DFT results

Zn7Ta in Fm-3m, +3% [111] uniaxial strain, lateral dimensions fixed by PBEsol => calculated band gap 0.00 eV
PtHf3 in Pm-3n by optPBE-vdW => atomic volume 19.8 Å3/atom
C8H32N4O16P4 in I-4, P = 2 GPa by HSE06+D3(BJ) => atomic volume 8.0 Å3/atom
CrRuFe2 in P4/mmm, +1.6% uniaxial strain along [110] by SevenNet-l3i5 (machine-learned potential) => strain energy 2.321 meV per atom, uniaxial normal stress (compression negative) 3.764 GPa
C34H44 in P-1, at 1 GPa by rVV10 (remark: doubtful: the cell isn't fully relaxed) => me* 3.54 m_e
SnMg2Te3 in P-3m1 by MACE-MPA-0 (machine-learned potential) => Hill shear modulus 23.54 GPa, E_Hill 59.07 GPa, elastic modulus C11 67.81 GPa, elastic modulus C12 24.15 GPa, elastic modulus C13 26.96 GPa, elastic modulus C33 69.44 GPa
Pd4Te3SeBr8 in Cm, in the Pd4Te3SeI8 lattice by r2SCAN+D3(BJ) => hole effective mass mh* harmonically averaged over directions 2.418 m_e
BiZnAg in C2/m, (010) biaxial strain, ε = -1.2% by HISS => calculated band gap 0.00 eV
ZnPd6Ta in P4/mmm, P = 9 GPa by r2SCAN => cell length a 3.868 Å, length of lattice vector c 7.628 Å, theoretical density 12.87 g cm⁻³, nearest-neighbor distance averaged over all atoms 2.713 Å, minimum distance from Zn to its nearest neighbors 2.722 Å, longest center-to-vertex distance in the Zn coordination polyhedron 2.735 Å
Cu2Sb-type manganese aluminum germanide by PBEsol => DOS near EF (about ±0.2 eV) 0.575 states/eV per atom, spin polarization near the Fermi level -46.95 %, maximum site-projected spin moment 1.783 μ_B, MAE per atom (> 0 for easy axis) 0.078 meV per atom, uniaxial magnetocrystalline anisotropy constant Ku (positive for easy axis) 0.868 MJ/m³, orbital moment of the most magnetic element 0.020 μ_B; vs measured: ordered moment 1.4 μB (powder, for Mn, neutron diffraction), magnetic anisotropy constant 0.65 MJ/m³ (tetragonal)
Cu3SnO4 in Pc by MACE-MPA-0 (machine-learned potential) (remark: doubtful: it relaxed to a cell whose proportions differ from the given one's by over 8%) => atomic volume 12.9 Å3/atom
calcium hexaboride (CaB6) in Pm-3m, in the BaB6 lattice by PBEsol => Hill shear modulus 74.75 GPa, E_Hill 183.6 GPa, elastic modulus C11 355.4 GPa, elastic modulus C12 -8.73 GPa, elastic modulus C44 37.09 GPa, Poisson's ratio from the Hill-averaged bulk and shear moduli 0.228; vs measured: unstrained CaB6 (Pm-3m): Young's modulus 451 GPa (298 K)
Ag3ScAs2O8 in C2/m by HSE06 => me* 0.39 m_e
Mg3Pb3S2Se4 in Cm by SevenNet-l3i5 (machine-learned potential) => atomic volume 31.4 Å3/atom
ZnCuRhY3Cd3 in P-62c by PBEsol => heat of formation -0.44 eV atom⁻¹
C12H4Br4Se2S4 in P-1, on the lattice of C12H4I4Se2S4 by r2SCAN+rVV10 (remark: doubtful: the gap is so narrow that the bands may be crossed or inverted) => calculated band gap 0.09 eV